Calculated properties

BaPt2Al2 [I4/mmm] by DFT (r2SCAN) → volume 21.7 Å3/atom
hexagonal MgRh6As4 [P-6m2] by DFT (r2SCAN) → volume 15.2 Å3/atom [experiment: volume = 15.03 Å³/atom (diffraction)]
hexagonal LuMgIn [P-62m] by DFT-PBE → volume 24.6 Å3/atom
trigonal Cs3YAs2O6 [P-3m1] by DFT (r2SCAN) → volume 20.7 Å3/atom
W4Re2B3 [I4/mcm] by DFT (r2SCAN) → volume 12.0 Å3/atom
monoclinic LaSiTe [P21/m], spin polarisation off by DFT (r2SCAN) → volume 27.3 Å3/atom
La3Te2I2 [R-3m] by vdW-DF3-opt2 → volume 36.4 Å3/atom
orthorhombic PbSiO3 [Pnma] by DFT (r2SCAN) → volume 15.2 Å3/atom [experiment: PbSiO3 (P2/c): volume = 14.93 Å³/atom (diffraction)]